Within GGA-PBE, LiSbO3 in C2/m, no. 12 is found to have a density of 4.83 g cm⁻³, an E_compound − E_competing phases of -58 meV per atom and a cohesive energy per atom of 4.39 eV atom⁻¹.

Within r²SCAN+rVV10, BiCo2Zr2Sb in P-4m2, no. 115 is found to have a volume per atom of 19 Å³/atom.

AuS2At in C2/m, no. 12 was studied in HSE06, where its computed minimum direct band gap equals 1.11 eV.

MnCuKS2 in Imma, no. 74 was studied in GGA-PBE, where its max. atomic moment equals 3.30 Bohr magnetons, its magnetic polarization J equals 0.00 T and its energy of the lowest non-ferromagnetic order relative to the ferromagnetic state equals -547 meV per magnetic atom.

Al2Te5 in C2/m was studied in HSE06, where its computed minimum direct band gap equals 1.85 eV and its bandgap calculated with spin–orbit coupling (SOC) equals 1.39 eV.

Within r²SCAN+rVV10, Bi3CaSr2Cs3 in Pmmn, no. 59 is found to have a computed band gap of 1.4 eV.

Within r²SCAN, CsCr3As3 in P21/m (no spin) is found to have a density of 5.11 g cm⁻³, a cohesive energy per atom of 3.01 eV atom⁻¹ and a density of states at the Fermi energy of 0.28 per eV per atom.

Within r²SCAN, TiFeCo2Al2 in Imm2 (remark: the magnetic order is undecided) is found to have a max. atomic moment of 0.43 Bohr magnetons, a magnetic polarization J of 0.01 T, a magnitude of the spin polarisation P at the Fermi energy of 36 % and an energy of the lowest non-ferromagnetic order relative to the ferromagnetic state of -0.2 meV per magnetic atom.

Mn2KO4 in C2/m, no. 12 was studied in GGA-PBE, where its heat of formation equals -1.7 eV atom⁻¹.

Within GGA-PBE, CuPtSc2 in Fm-3m, no. 225 is found to have a volume per atom of 18 Å³/atom.

Within r²SCAN, MnSrSi in P4/nmm, no. 129 is found to have a net spin moment of 0.0 μB per atom.

tetragonal TlSe in I4/mcm was studied in HSEsol, where its heat of formation equals -0.3 eV atom⁻¹. As measured, it has a formation enthalpy of -14.65 kcal/mol (298 K).

CaSi3 in I4/mmm, no. 139 was studied in r²SCAN, where its density equals 2.78 g cm⁻³, its E_compound − E_competing phases equals 163 meV per atom, its cohesive energy per atom equals 4.18 eV atom⁻¹ and its density of states at the Fermi energy equals 0.28 per eV per atom.

Within r²SCAN, Mn2Be3Ga in R-3m is found to have a net spin moment of 0.0 μB per atom.

IrGa3Se3 in Cm, no. 8 was studied in r²SCAN+rVV10, where its density equals 7.46 g cm⁻³, its E_compound − E_competing phases equals 8 meV per atom and its cohesive energy per atom equals 4.16 eV atom⁻¹.

Sr2Bi2MnO6 in Imm2 was studied in r²SCAN, where its net spin moment equals 0.0 μB per atom.

Within r²SCANh, Rb2InH2(BH4) in P21/m is found to have a net spin moment of 0.0 μB per atom.

Ag3K2RbP2 in R-3m, no. 166 was studied in HSEsol, where its volume per atom equals 26 Å³/atom.

Within GGA-PBE, Heusler SnTiPd2 in Fm-3m, no. 225 is found to have a net spin moment of 0.0 μB per atom.

Within r²SCAN+U, FeCuCl6 in P2/m, no. 10 is found to have a density of 2.89 g cm⁻³ and an E_compound − E_competing phases of 22 meV per atom.

FeNi2Cl7 in C2/m, no. 12 was studied in r²SCAN+rVV10, where its volume per atom equals 21 Å³/atom.

Yb2YF7 in C2/c was studied in r²SCANh, where its net spin moment equals 0.0 μB per atom.

AuSiP in R3m, no. 160 was studied in HSE06, where its computed band gap equals 1.4 eV.

Within r²SCAN, ReNbY2N6 in Pc, no. 7 is found to have a computed minimum direct band gap of 1.49 eV.

PbTh in Amm2, no. 38 was studied in r²SCAN, where its heat of formation equals -0.4 eV atom⁻¹.

Within HSE06, Mg3LaSb3 in P6_3/mmc, no. 194 is found to have a computed band gap of 0.9 eV.

Within PBEsol+DMFT at 600 K with U = 10 eV, Ba2FeO4 in P21/c (u: 10.0, double counting: following, kelvin: 600) is found to have a magnetic-ion share of the DMFT DOS at the gap edge where that share is smaller (0 if gapless or if a wide band sets the gap) of 40 %.

Within GGA-PBE, ZnBa in Cmcm, no. 63 is found to have a volume per atom of 36 Å³/atom.

ZrThSb in P4/nmm, no. 129 was studied in r²SCAN+rVV10, where its heat of formation equals -0.8 eV atom⁻¹.

BaSiF6 in Fm-3m was studied in PBE0, where its volume per atom equals 20 Å³/atom. In experiments on BaSiF6 (R-3m), the volume is 13.08 Å³/atom (diffraction).

Within GGA-PBE, TcCe2Si3 in P6/mmm, no. 191 is found to have a max. atomic moment of 0.35 Bohr magnetons, a magnetic polarization J of 0.00 T, a magnitude of the spin polarisation P at the Fermi energy of 0.0 % and an energy of the lowest non-ferromagnetic order relative to the ferromagnetic state of -1 meV per magnetic atom.

ZnCuBaAs2 in Cccm, no. 66 was studied in r²SCAN, where its net spin moment equals 0.0 μB per atom.